First-principles data

DFT (LDA) predicts that a S dopant on a N site in Al4NPAs2 (space group Pmm2) (1-in-4 replacement) has a N(E) within ~0.4 eV of EF of 0.088 states/eV per atom. DFT (r2SCAN) predicts that Hf substituting for Nb in NbVF6 (space group Fm-3m) (1 in 4) (remark: not the ground state) has a N(E) within ~0.4 eV of EF of 0.474 states/eV per atom, a spin polarization near the Fermi level of -20.18 %, a net spin magnetisation per cell of 8.912 μ_B and a largest local magnetic moment (spin contribution) of 2.344 μ_B. MS-PBEl predicts that Ge substituting for Co in B2 CoGa (space group Pm-3m) (1 in 16) has a N(E) within ~0.4 eV of EF of 0.402 states/eV per atom, a spin polarization near the Fermi level of 15.16 %, a net spin magnetisation per cell of 9.525 μ_B and a largest local magnetic moment (spin contribution) of 0.884 μ_B. PBEsol+SOC gives Ge substituting for C (next to 3 Hf and 3 V) in Hf2VC3 (space group P-3m1) (1 in 12) a N(E) within ~0.4 eV of EF of 0.357 states/eV per atom. HSE03 predicts that a neutral Ag vacancy (next to 8 Ag and 5 Cu) in Ag4Cu3 (space group I4mm) (35-atom cell) has a N(E) within ~0.4 eV of EF of 0.242 states/eV per atom. HISS gives ScTeSe (space group Cmcm) (remark: doubtful: the k-points may have missed a band edge, or a crossing of bands) a N(E) within ~0.4 eV of EF of 0.069 states/eV per atom. hybrid DFT (HSE06) gives MnPt5P (space group P4/mmm) a N(E) within ~0.4 eV of EF of 0.331 states/eV per atom, a spin polarization near the Fermi level of 12.03 % and a largest local magnetic moment (spin contribution) of 4.425 μ_B. As measured, MnPt5P (P4/mmm) has an ordered moment of 3.051 μB (for Mn, 9 K, powder neutron diffraction). MN12-SX predicts that a neutral Sb vacancy in Pd3Sb2S2 (space group I213) (28-atom cell) has a N(E) within ~0.4 eV of EF of 0.214 states/eV per atom.